Computed values

We ran Boltzmann equation in r²SCAN on orthorhombic Ag₂CuAsS₄ in Pmn2₁, no. 31 (temperature: 300) and found that its r²SCAN-calculated mean κph at 300 K is 0.64 W m-1 K-1.

When cubic Rb₃SbO₃ in P2₁3, no. 198 (temperature: 300) is calculated with Boltzmann equation in r²SCAN, the r²SCAN-calculated mean κph at 300 K is 0.71 W m-1 K-1, the r2SCAN BTE phonon thermal conductivity κph in the direction of poorest heat conduction at 300 K is 0.71 W m-1 K-1, the κL anisotropy (max/min) at 300 K from the r²SCAN phonon BTE is 1.00, the average relative linewidth ⟨Γ/ω⟩ at 300 K from the r2SCAN phonon Boltzmann equation is 5.5 % and the fraction of the phonon thermal conductivity carried by interband tunneling at 300 K (r2SCAN BTE) is 29 %.

When perovskite YGaO3 in Pnma (temperature: 300) is calculated with Boltzmann equation in r²SCAN, the r²SCAN-calculated mean κph at 300 K is 7.1 W m-1 K-1.

We ran Boltzmann equation in r²SCAN on chalcopyrite CuGaS₂ in I4̄2d, no. 122 (temperature: 300) and found that its r²SCAN-calculated mean κph at 300 K is 11.0 W m-1 K-1, its r2SCAN BTE phonon thermal conductivity κph in the direction of poorest heat conduction at 300 K is 10.55 W m-1 K-1, its κL anisotropy (max/min) at 300 K from the r²SCAN phonon BTE is 1.14, its average relative linewidth ⟨Γ/ω⟩ at 300 K from the r2SCAN phonon Boltzmann equation is 2.8 % and its fraction of the phonon thermal conductivity carried by interband tunneling at 300 K (r2SCAN BTE) is 2 %. In experiments on CuGaS2 (I-42d), the thermal conductivity is 9.3 W/(m K) (295 K).

We ran Boltzmann equation in r²SCAN on beta-BiTaO₄ (temperature: 300) and found that its r²SCAN-calculated mean κph at 300 K is 2.12 W m-1 K-1, its r2SCAN BTE phonon thermal conductivity κph in the direction of poorest heat conduction at 300 K is 1.80 W m-1 K-1, its κL anisotropy (max/min) at 300 K from the r²SCAN phonon BTE is 1.39, its average frequency-normalised phonon broadening at 300 K at the r2SCAN level is 4.0 % and its fraction of the phonon thermal conductivity carried by interband tunneling at 300 K (r2SCAN BTE) is 31 %.

When baddeleyite TiO₂ (temperature: 300) is calculated with Boltzmann equation in r²SCAN, the r²SCAN-calculated mean κph at 300 K is 9.6 W m-1 K-1, the r2SCAN BTE phonon thermal conductivity κph in the direction of poorest heat conduction at 300 K is 9.09 W m-1 K-1, the κL anisotropy (max/min) at 300 K from the r²SCAN phonon BTE is 1.11, the average relative linewidth ⟨Γ/ω⟩ at 300 K from the r2SCAN phonon Boltzmann equation is 1.8 % and the fraction of the phonon thermal conductivity carried by interband tunneling at 300 K (r2SCAN BTE) is 7 %. As measured, TiO2 (phase not stated) has a thermal conductivity of 8.4 W/(m K) (298 K).

We ran Boltzmann equation in r²SCAN on hexagonal YInO₃ in P6₃cm, no. 185 (temperature: 300) and found that its r²SCAN-calculated mean κph at 300 K is 12.12 W m-1 K-1, its r2SCAN BTE phonon thermal conductivity κph in the direction of poorest heat conduction at 300 K is 11.85 W m-1 K-1, its κL anisotropy (max/min) at 300 K from the r²SCAN phonon BTE is 1.07, its average frequency-normalised phonon broadening at 300 K at the r2SCAN level is 1.8 % and its fraction of the phonon thermal conductivity carried by interband tunneling at 300 K (r2SCAN BTE) is 5 %.

We ran Boltzmann equation in r²SCAN on rhombohedral RhBO₃ in R3̄c, no. 167 (temperature: 300) and found that its r²SCAN-calculated mean κph at 300 K is 63.1 W m-1 K-1.